Simulation summary

formula & space group & system & experiment & theory & calculated band gap [eV] \\
\hline
SrNbO$_{3}$ & #127 & uniaxial [001] strain of -0.8% & - & DFT-LDA & 0.00 \\
Mg$_{2}$WB$_{6}$ & #191 & - & - & GGA-PBE & 0.00 \\
octalithium stannate & #148 & ε$_{biax}$ = +2% in the (10$\bar{1}$0) plane & - & PBE+D3(BJ) & 3.72 \\
ZrSi$_{3}$O$_{8}$ & #71 & - & - & HSE & 5.03 \\
CsCl-type RbI & Pm-3m & - & RbI (rock salt, Fm-3m): band gap 6.3 eV (mostly low-temperature values) & GGA-PBEsol & 3.42 \\
VMoSi & #189 & at p = 3 GPa & - & GGA-PBEsol & 0.00 \\
indium monosulfide & - & ultrathin sheet, both in-plane lattice constants changed by +2.4% & - & HSE & 2.48 \\
ordered Ga$_{0.25}$Al$_{0.75}$N & #156 & under uniaxial strain of +1.6% in the [0001] direction, other dimensions fixed & Ga0.25Al0.75N (alloy, P63mc): band gap 5.2 eV (film, doped, 295 K, photoluminescence) & GW (G0W0 from PBE) & 4.61 \\